First-principles data

## Hf<sub>2</sub>CSe<sub>2</sub> (space group I4/mmm)
r²SCAN+D3(BJ) results
density: 7.897 g/cm³
mean distance to the nearest neighbour: 2.421 Å
lattice constant a: 4.367 Å
lattice constant c: 11.62 Å
mean distance from the Se site to its 4 nearest neighbours: 2.777 Å

## Cu2H2OS (space group Pm)
PBE results
remark: doubtful
volume: 12 Å³/atom

## Mo<sub>4</sub>Se<sub>4</sub>TeS<sub>3</sub> (space group Cm), +3% axial strain in the [100] direction
r²SCAN+D3(BJ)-ATM results
mean electron effective mass: 0.60 m_e

## Sb<sub>4</sub>S<sub>3</sub>Se<sub>3</sub>, nanosheet, under an in-plane biaxial strain of +1%
HSE06 results
calculated smallest direct gap: 1.748 eV

## Cu<sub>2</sub>OSe (space group P-6m2), at 6 GPa
PBE results
density of states within about 0.4 eV of the Fermi level: 0.493 states/eV per atom
spin polarisation near the Fermi level: -14.96 %
largest spin moment on one atom: 0.167 μB

## InAlN2 (space group P3m1)
PBEsol results
mean electron effective mass: 0.14 m_e

## IrPtGe<sub>2</sub> (space group Pmn2<sub>1</sub>), at 9 GPa
r2SCAN results
longest distance from Ir to its first shell of neighbours: 3.031 Å
change in volume: -4.329 %

## Mn<sub>3</sub>SiO<sub>5</sub> (space group C2/m)
PBE+U results
largest spin moment on one atom: 4.630 μB

## SnSi2O6 (space group C2), -1.5% biaxial strain in the (001) plane
PBEsol results
calculated band gap: 3.3 eV

## KYSn<sub>2</sub>O<sub>6</sub> (space group Amm2), at 7.5 GPa
HSE06@PBE results
calculated smallest direct gap: 4.593 eV

## Ca<sub>2</sub>TiRuO<sub>6</sub> (space group I4/m)
r2SCAN results
net magnetic moment: 0.2 μB/atom

## LiCuO (space group Cmme)
PBE results
formation energy: -1.1 eV/atom
measured: LiCuO (I4/mmm): formation enthalpy -391.9 kJ/mol (powder, 298 K, oxide melt drop solution calorimetry)

## NdZn<sub>2</sub>Si<sub>2</sub> (space group I4/mmm), at 4 GPa
PBEsol results
net magnetic moment: 0.7 μB/atom

## Cu<sub>2</sub>AsCl (space group P-6m2)
PBE+D3 results
density of states within about 0.4 eV of the Fermi level: 0.278 states/eV per atom

## Mg<sub>3</sub>H<sub>4</sub>O<sub>5</sub> (space group P-3m1), +2.4% axial strain in the [1-100] direction
MACE-MPA-0+D3(BJ) (machine-learned potential) results
energy relative to the unstrained cell: 2.618 meV/atom
uniaxial stress, positive in tension: 4.121 GPa

## TiSnTaSe<sub>6</sub>, nanosheet
optB88-vdW results
density of states within about 0.2 eV of the Fermi level: 0.223 states/eV per atom